Calculated properties

compound; space group; functional; ε(0); lab value
Pb2Hf7O16; R-3, rhombohedral; r²SCAN; 30.0; -
Rb2NaSbSe2S2; Fmm2, orthorhombic; r2SCAN+rVV10; 7.1; -
GaVO4 (gallium vanadate); P3121, trigonal; r²SCAN; 7.0; -
Sc4TiO8; Amm2, orthorhombic; r²SCAN; 23.7; -
CaFeF5; C2/c, monoclinic; r2SCAN+U, with HSE06's ε∞; 7.3; -
PdUS2; P21/c, monoclinic; r2SCAN, with PBEsol+U's ε∞; 43.2; -
AgNbO3; R3c; HSE; 40.8; AgNbO3 (Pbcm): static permittivity = 120 (powder, dielectric measurement at 1 MHz)
Mg2ZnS3; Cmc21, orthorhombic; r²SCAN; 7.0; -